First-principles data

Crystal; Space group; System; Functional; Mean atomic volume [Å³/atom]; observed
TiSi5N8; #6; -; PBEsol; 11; -
CdHgTe2; R3m; -; Stillinger-Weber (force field); 34; -
ordered AlAs0.5Sb0.5; #156; -; PET-OMat-S (machine-learned potential); 27; -
alpha-lithium aluminate; -; +0.8% strain applied along the [1-100] axis; rigid-ion Morse (force field); 8; unstrained LiAlO2 (P41212): volume = 10.43 Å³/atom (345 K, diffraction)
TaVSe4; #65; -1.5% strain applied along the [001] axis; CHGNet 0.3.0 (machine-learned potential); 23; -
Sn3CuAu2; #12; -1.2% (100) biaxial strain; PBEsol; 21; -
CuInAl4S8; R3m; -; SevenNet-0 (machine-learned potential); 19; -
ordered Nb0.5Ta0.5N; #187; -; PBE; 11; -